Simulation summary

According to TM, BaAl3Si [No. 107] has an E_f of -0.3 eV per atom. According to optB86b-vdW, TiTa2Nb3 [No. 123] has a density of states within about 0.2 eV of the Fermi energy of 1.694 states/eV per atom. According to DFT (PBEsol), RbK3N4F2 [No. 8] (at 10 GPa) (remark: without LO-TO splitting) has a maximum zone-center phonon frequency (no LO-TO splitting) of 1938 cm-1. According to HSE12s, SrCO3 [R3m] (+2% uniaxial strain along [1-100]) has a calculated VBM–CBM gap of 6.7 eV. At the DFT (PBEsol) level, Ga3AlPN3 [No. 6] (-0.8% uniaxial strain along [100]) shows a lowest optical phonon frequency at Γ (imaginary shown as negative) of 89.31 cm-1. At the r2SCAN meta-GGA level, HZO [No. 88] shows an E_f of -3.8 eV per atom. At the BEEF-vdW level, CaGa2Al2 [No. 129] shows a volume of 21 Å^3/atom. In the lab, CaGa2Al2 (I4/mmm) shows a volume of 20.16 Å³/atom (diffraction). At the HSE12 level, GeSi4 [No. 74] shows a calculated minimum direct band gap of 1.270 eV. At the r2SCAN meta-GGA level, zirconium nitride [No. 189] (+2.4% biaxial strain in the (0001) plane) shows a lowest optical phonon frequency at Γ (imaginary shown as negative) of 118.0 cm-1. According to r2SCAN meta-GGA, Zn6HgSe3Te4 [No. 160] has a lowest optical phonon frequency at Γ (imaginary shown as negative) of 16.64 cm-1. At the vdW-DF level, NbIr2 [No. 139] shows a density of states within about 0.2 eV of the Fermi energy of 1.551 states/eV per atom and a Fermi velocity averaged over the Fermi surface of 2.398 10⁵ m/s. According to revTPSS, ZrSc3Au4 [I4mm] has a density of states within about 0.4 eV of the Fermi energy of 0.981 states/eV per atom. At the r2SCAN meta-GGA level, Ga5AlN6 [Pmm2] shows a lowest optical phonon frequency at Γ (imaginary shown as negative) of 109.7 cm-1, an average electronic part of the relative permittivity of 5.241 and a n_∞ (orientational average) of 2.289. According to DFT-LDA, ZrCo5 [No. 216] has a density of states within about 0.4 eV of the Fermi energy of 1.470 states/eV per atom, an electron spin polarization in an energy window around E_F of -58.15 % and a highest spin moment of any atom of 1.596 μB. At the GW (G0W0@r²SCAN) level, SiGe [No. 44] (-0.8% biaxial strain in the (001) plane) shows a calculated VBM–CBM gap of 0.6 eV. As measured, Si0.5Ge0.5 (alloy, amorphous) has an optical gap of 1.43 eV (film, hydrogenated a-Si,Ge:H, about 50 at.% Ge, magnetron sputtered, Tauc plot). According to HISS+SOC, In6PAs2Sb3 [No. 156] has a calculated VBM–CBM gap of 0.2 eV. According to MACE-MPA-0 (machine-learned potential), HgCd4S2Te3 [No. 160] has an E_f of -0.4 eV per atom. At the SCAN level, ZnAl3 [No. 12] shows a density of states within about 0.2 eV of the Fermi energy of 0.344 states/eV per atom and a Fermi velocity averaged over the Fermi surface of 12.77 10⁵ m/s. At the DFT (PBEsol) level, Cu4Ni2Sn3Sb3 [No. 155] shows a volume of 18 Å^3/atom. According to HSE06 hybrid DFT, PdAu3 [No. 69] has a volume of 17 Å^3/atom. According to r2SCAN meta-GGA, Hf2GaGe3 [No. 166] has a (ρλ)_c of 15.86 10⁻¹⁶ Ω m². At the r2SCAN meta-GGA level, Ag2MgSnS3Se [No. 8] shows a calculated density of 4.488 g/cm3, a mean distance to the closest neighbouring atom of 2.472 Å, a lattice parameter a of 8.146 Å, a unit-cell edge length b of 8.035 Å, a c of 7.280 Å and a β angle of the conventional unit cell of 124.0 °. According to HSE06+D3, Bi2OS2 [No. 129] (+1.5% biaxial strain in the (110) plane) has a lattice parameter a of 3.948 Å, a c of 14.18 Å, a calculated density of 7.489 g/cm3, a mean distance to the closest neighbouring atom of 2.492 Å, a d_min(S–first shell) of 2.499 Å and a longest S–neighbour distance in the first coordination sphere of 2.847 Å. Experiment gives unstrained Bi2OS2 (P4/nmm) a = 3.961, c = 13.808 Å (powder XRD). At the r²SCAN+rVV10 level, MnReAl10 [Imm2] shows a volume of 14 Å^3/atom. At the DFT (PBEsol) level, Nb8V [No. 139] shows a K_0 of 182 GPa. At the PET-OMAD-S+D3(BJ) (machine-learned potential) level, Nb2O5 [P-1] (on the lattice of V2O5) shows a highest zone-center phonon frequency of the computed cell of 1030 cm-1. At the DFT-LDA level, AuAlS2 [No. 49] shows a harmonic mean of the directional hole effective masses of 0.285 m0. At the PET-MAD-S 1.6 (machine-learned potential) level, V2Ru3In [No. 123] shows a K_0 of 181 GPa. According to HSE06 hybrid DFT, SnPb2ZnSeTe3 [Pm] has a harmonic mean of the directional hole effective masses of 0.185 m0 and a mixing enthalpy with respect to Amm2 Pb3ZnSeTe3 and Amm2 Sn3ZnSeTe3 of -0.536 meV/atom. According to PET-OMat-S (machine-learned potential), Mg2CdHgSe4 [No. 121] has an elastic stiffness coefficient c44 of 22.11 GPa, a ν_H of 0.343, a polycrystalline P-wave velocity of 3.616 km/s, a shear sound speed (polycrystalline) of 1.766 km/s and a Θ_D (elastic) of 193.1 K. At the DFT (PBEsol) level, TiGeO4 [No. 119] shows a volume of 11 Å^3/atom. At the r2SCAN meta-GGA level, Rb2Sc2F4BrCl3 [No. 107] (remark: doubtful) shows a harmonic mean of the directional hole effective masses of 2.065 m0.